How well do first-principles methods describe In3(PO4)2 (I-43d)?

### Volume
| source | value | notes |
|---|---|---|
| DFT-HSE06 | 13.55 Å³/atom | calculated |
| DFT-r2SCAN | 13.38 Å³/atom | calculated |
| experiment | 13.34 Å³/atom | 293 K, diffraction |

### Lattice constant a
| source | value | notes |
|---|---|---|
| DFT-r2SCAN | 11.17 Å | calculated |
| experiment | 11.152 Å | 293 K, diffraction |